With r2SCAN+rVV10, we obtain for CsLuS2 (space group P63/mmc) a DOS effective mass m_d* of the conduction band of 1.1 mₑ, an effective density of states in the conduction band at 300 K of 2.8e+19 cm^-3, a splitting between the lowest and second-lowest conduction bands of 0.43 eV, a m_h* of 1.1 mₑ, a density-of-states mass m_d* for holes of 3.5 mₑ and a 300 K effective density of valence-band states N_V of 1.6e+20 cm^-3. Calculations on Sn₁₂YbNa₁₀ (space group I-43m, No. 217) with DFT (r2SCAN) yield a DOS effective mass m_d* of the conduction band of 2.8 mₑ, an effective density of states in the conduction band at 300 K of 1.2e+20 cm^-3, a splitting between the lowest and second-lowest conduction bands of 0.22 eV, a density-of-states mass m_d* for holes of 47 mₑ, a 300 K effective density of valence-band states N_V of 8.2e+21 cm^-3 and an energy offset between the first and second valence bands of 0.01 eV. Calculations on high-temperature Ru₂Ge₃ with DFT (r2SCAN) yield a DOS effective mass m_d* of the conduction band of 3.7 mₑ, an effective density of states in the conduction band at 300 K of 1.8e+20 cm^-3, a splitting between the lowest and second-lowest conduction bands of 0.00 eV, a m_h* of 0.29 mₑ, a density-of-states mass m_d* for holes of 0.33 mₑ and a 300 K effective density of valence-band states N_V of 4.7e+18 cm^-3. With DFT (r2SCAN), we obtain for RbLa9Ir4O24 (space group I4/m) a DOS effective mass m_d* of the conduction band of 2.1 mₑ, an effective density of states in the conduction band at 300 K of 7.4e+19 cm^-3, an energy difference from the first conduction band to the next with the same spin of 0.15 eV, a m_h* of 6.9 mₑ, a density-of-states mass m_d* for holes of 3.8 mₑ and a 300 K effective density of valence-band states N_V of 1.9e+20 cm^-3. Calculations on C₂H₇BaO₈P (space group P2₁/c, No. 14) with r2SCAN+rVV10 yield a DOS effective mass m_d* of the conduction band of 13 mₑ, an effective density of states in the conduction band at 300 K of 1.2e+21 cm^-3, a splitting between the lowest and second-lowest conduction bands of 0.00 eV, a m_h* of 6.3 mₑ, a density-of-states mass m_d* for holes of 7.2 mₑ and a 300 K effective density of valence-band states N_V of 4.9e+20 cm^-3. Calculations on C₁₈H₁₇Cl₂NO₅ (space group P1, No. 1) with r2SCAN+rVV10 yield a DOS effective mass m_d* of the conduction band of 4.3 mₑ, an effective density of states in the conduction band at 300 K of 2.2e+20 cm^-3, a splitting between the lowest and second-lowest conduction bands of 1.78 eV, a m_h* of 2.0 mₑ, a density-of-states mass m_d* for holes of 2.8 mₑ and a 300 K effective density of valence-band states N_V of 1.2e+20 cm^-3. With DFT (r2SCAN), we obtain for CrLiK₂H₆ (space group P-3m1, No. 164) a DOS effective mass m_d* of the conduction band of 2.2 mₑ, an effective density of states in the conduction band at 300 K of 8.3e+19 cm^-3, an energy difference from the first conduction band to the next with the same spin of 0.18 eV, a density-of-states mass m_d* for holes of 43 mₑ, a 300 K effective density of valence-band states N_V of 7.1e+21 cm^-3 and a separation of the two highest valence bands in the VBM spin channel of 0.00 eV. Calculations on ZnC₂O₄N₄H₆ (space group Pc, No. 7) with r2SCAN+rVV10 yield a DOS effective mass m_d* of the conduction band of 2.5 mₑ, an effective density of states in the conduction band at 300 K of 9.7e+19 cm^-3, a splitting between the lowest and second-lowest conduction bands of 0.00 eV, a m_h* of 2.4 mₑ, a density-of-states mass m_d* for holes of 3.6 mₑ and a 300 K effective density of valence-band states N_V of 1.7e+20 cm^-3. Calculations on Lu2FeTiO6 (space group P-1) with r2SCAN+U yield a DOS effective mass m_d* of the conduction band of 6.1 mₑ, an effective density of states in the conduction band at 300 K of 3.8e+20 cm^-3, an energy difference from the first conduction band to the next with the same spin of 0.00 eV, a m_h* of 19 mₑ, a density-of-states mass m_d* for holes of 17 mₑ and a 300 K effective density of valence-band states N_V of 1.8e+21 cm^-3. As measured, CdTe (F-43m) has a hole mass of 0.72 mₑ (of the heavy hole). Calculations on wurtzite CdTe (space group P63mc) with r2SCAN+rVV10 yield a DOS effective mass m_d* of the conduction band of 0.097 mₑ, an effective density of states in the conduction band at 300 K of 7.6e+17 cm^-3, a splitting between the lowest and second-lowest conduction bands of 0.70 eV, a m_h* of 0.85 mₑ, a density-of-states mass m_d* for holes of 1.3 mₑ and a 300 K effective density of valence-band states N_V of 3.8e+19 cm^-3. With r2SCAN+U, we obtain for Nb₄Mn₆MgO₁₈ (space group P3, No. 143) a DOS effective mass m_d* of the conduction band of 6.0 mₑ, an effective density of states in the conduction band at 300 K of 3.7e+20 cm^-3, an energy difference from the first conduction band to the next with the same spin of 0.14 eV, an energy of the opposite-spin conduction band minimum above the CBM of 1.11 eV, a m_h* of 7.9 mₑ and a density-of-states mass m_d* for holes of 5.1 mₑ. With DFT (r2SCAN), we obtain for Na2CdSiS4 (space group I-4) a DOS effective mass m_d* of the conduction band of 0.33 mₑ, an effective density of states in the conduction band at 300 K of 4.7e+18 cm^-3, a splitting between the lowest and second-lowest conduction bands of 0.92 eV, a m_h* of 1.7 mₑ, a density-of-states mass m_d* for holes of 2.7 mₑ and a 300 K effective density of valence-band states N_V of 1.1e+20 cm^-3.